Simulation summary

Within r²SCAN, ordered Hf0.5Ti0.5Si (space group P21/m) (-1.2% equibiaxial strain in (001)) is found to have an average volume per atom of 16 A^3/atom.
Within r²SCAN, Mo6BaS8 (space group R-3) is found to have an average volume per atom of 20 A^3/atom. In the lab, Mo6BaS8 (R-3) shows a volume of 19.54 Å³/atom (177 K, diffraction).
Ga2Al2N3P (space group Cm) (+1.2% uniaxial strain along [010]) was studied in PBE, where its average volume per atom equals 13 A^3/atom.
rock salt GaN (space group Fm-3m) (under uniaxial strain of +0.8% in the [111] direction) was studied in r²SCAN, where its average volume per atom equals 9 A^3/atom. Experimentally, unstrained GaN (P63mc) has a volume of 11.52 Å³/atom (diffraction).
Within WC, MgSnN2 (space group P3m1) (-3% biaxial strain in the (0001) plane) is found to have an average volume per atom of 14 A^3/atom.
Within SevenNet-l3i5 (machine-learned potential), ZnNi3 (space group Pm-3m) is found to have an average volume per atom of 11 A^3/atom.
Within WC, ordered Zn0.25Cd0.75S (space group P-43m) is found to have an average volume per atom of 23 A^3/atom.
Within PBEsol, CoPtSi2 (space group Pmc21) (+2.25% biaxial strain in the (001) plane) is found to have an average volume per atom of 14 A^3/atom.
double perovskite BiCuCs2Cl6 (space group Fm-3m) (pressure: 8 GPa) was studied in PBEsol, where its average volume per atom equals 24 A^3/atom.
Within PBE, Fe2RhNi (space group P4/mmm) (-1.5% uniaxial strain along [001]) is found to have an average volume per atom of 12 A^3/atom.
Within SevenNet-l3i5+D3(BJ) (machine-learned potential), SnY2SrO6 (space group R32) is found to have an average volume per atom of 15 A^3/atom.
Within PBEsol, ordered YSc1.5In0.5N3 (space group P3m1) is found to have an average volume per atom of 12 A^3/atom.
A-type Y2O3 was studied in PET-OMat-S+D3(BJ) (machine-learned potential), where its average volume per atom equals 13 A^3/atom. In experiments on Y2O3 (Ia-3), the volume is 14.81 Å³/atom (diffraction).
Hf4Nb3 (space group Imm2) was studied in PBE, where its average volume per atom equals 21 A^3/atom.
hcp Sn (space group P63/mmc) was studied in PBE+D2, where its average volume per atom equals 29 A^3/atom. Experimentally, Sn (I41/amd) has a volume of 27.06 Å³/atom (298 K, diffraction).
Within rev-vdW-DF2, NbMoSe2Te2 (space group P-6m2) (-2% biaxial strain in the (0001) plane) is found to have an average volume per atom of 23 A^3/atom.